Crystal; Space group; experiment; Theory; Result
SrCaCdO3 (strontium calcium cadmium oxide); C2/m; -; a calculation of effective masses (r²SCAN on HSE06's structure, without spin-orbit coupling); "smallest principal effective mass of holes 0.66 mₑ; maximum eigenvalue of the hole effective-mass tensor 8.94 mₑ; energy separation to the next band at the valence band maximum 0.17 eV; minimum energy separation to the next conduction band for states near the CBM 3.31 eV; smallest separation ΔE_min to the next band for near-edge hole states 0.01 eV"
calcium indium oxide; C2/m; -; DFT (r2SCAN); "valence-band DOS effective mass 3.777 mₑ; energy separation to the next band at the valence band maximum 0.37 eV"
zinc gallium telluride; I-42m; ZnGa2Te4 (defect chalcopyrite, I-4): band gap = 1.35 eV (298 K); DFT (r2SCAN); calculated energy band gap 0.9 eV
CaMnZnP2; P3m1; -; DFT (r2SCAN); "ρ_calc 3.84 g/cm3; energy above the convex hull of competing phases 5 meV atom⁻¹; energy of cohesion 3.62 eV/atom"
sodium niobium oxide; R3m; NaNbO3 (perovskite type): density = 4.556 g/cm³ (X-ray cell volume); r²SCAN+rVV10; "ρ_calc 4.40 g/cm3; energy above the convex hull of competing phases 28 meV atom⁻¹; energy of cohesion 6.04 eV/atom"
ZrGeH; Cmcm; -; DFT (r2SCAN); net magnetization 0.0 μ_B/atom
Hf2GeSiO8; I-4m2; -; DFT (r2SCAN); "ρ_calc 7.24 g/cm3; energy above the convex hull of competing phases 17 meV atom⁻¹; energy of cohesion 6.79 eV/atom"
alpha-magnesium dihydride; -; refractive index = 1.96 (alpha, rutile type, at 589.3 nm, along c, optical measurement); HSE06, of the electrons alone, at long wavelengths; "n_max − n_min 0.010; index of refraction (n) 1.915"